When Ge4SeTe2S (Cm) is calculated with PBEsol, the cell volume per atom is 24 A^3/atom.
We ran PBEsol on MgCd2STe2 (Cm, monoclinic) and found that its cell volume per atom is 30 A^3/atom.
When Ag4Cu (Cmcm, orthorhombic) is calculated with EAM (force field), the cell volume per atom is 16 A^3/atom.
We ran r2SCAN on CaNiSb2 (P4/nmm) and found that its cell volume per atom is 23 A^3/atom.
We ran r2SCAN on ZrPt4Hg2Au2 (Imm2, orthorhombic) and found that its cell volume per atom is 17 A^3/atom.
We ran r2SCAN on Gd3YSc4O12 (Pm) and found that its cell volume per atom is 12 A^3/atom.
When Ba2Pd2LiAgZn2 (Pm, monoclinic) is calculated with r2SCAN, the cell volume per atom is 25 A^3/atom.
When Ba3CaCo2Na2N2 (Fmmm) is calculated with SevenNet-0 (machine-learned potential), the cell volume per atom is 25 A^3/atom.
When Ba2Pt (R-3m, rhombohedral) is calculated with r2SCAN, the cell volume per atom is 46 A^3/atom.
When Pt2Te3Se (Pmc2_1, orthorhombic) is calculated with PET-OMAD-S (machine-learned potential), the cell volume per atom is 23 A^3/atom.
We ran r2SCAN+rVV10 on GeSbTe3 (R3m, rhombohedral) and found that its cell volume per atom is 30 A^3/atom.
When Mg12Zn2In3Ga (P-6, hexagonal) is calculated with r2SCAN, the cell volume per atom is 21 A^3/atom.
We ran HSE06 on rock-salt HgTe (Fm-3m) and found that its cell volume per atom is 28 A^3/atom. In experiments on HgTe (F-43m), the volume is 33.85 Å³/atom (diffraction).
When KCdIrCl6 (C2, monoclinic) is calculated with r2SCAN, the cell volume per atom is 28 A^3/atom.
We ran MACE-MPA-0 (machine-learned potential) on LaLuGa2O6 (R32, rhombohedral) and found that its cell volume per atom is 12 A^3/atom.
We ran PBEsol on double perovskite Sr2YSbO6 and found that its cell volume per atom is 14 A^3/atom.
We ran r2SCAN on HfTiAsP (P-3m1, trigonal) and found that its cell volume per atom is 18 A^3/atom.
When CsTl2NbTeSe3 (Cm, monoclinic) is calculated with PBEsol, the cell volume per atom is 34 A^3/atom.
We ran r2SCAN on Fe3Ni8 (C2/m, monoclinic) and found that its cell volume per atom is 11 A^3/atom.
We ran r2SCAN on BaPdAg2Ga4 (R-3m, rhombohedral) and found that its cell volume per atom is 21 A^3/atom.
When Zr2ZnSi (Amm2, orthorhombic) is calculated with PET-OMat-S (machine-learned potential), the cell volume per atom is 19 A^3/atom.
We ran PBEsol on AgTaS3 (Cmcm, orthorhombic) and found that its cell volume per atom is 18 A^3/atom. Measurements on AgTaS3 (Cmcm) find a volume of 18.39 Å³/atom (diffraction).
When HfCu4Zn4 (I4/mmm, tetragonal) is calculated with PET-OMat-S (machine-learned potential) (remark: doubtful: it relaxed to a cell whose proportions differ from the given one's by over 8%), the cell volume per atom is 14 A^3/atom.
When Rb2RuCl4Br2 (I4/mmm, tetragonal) is calculated with LDA, the cell volume per atom is 25 A^3/atom.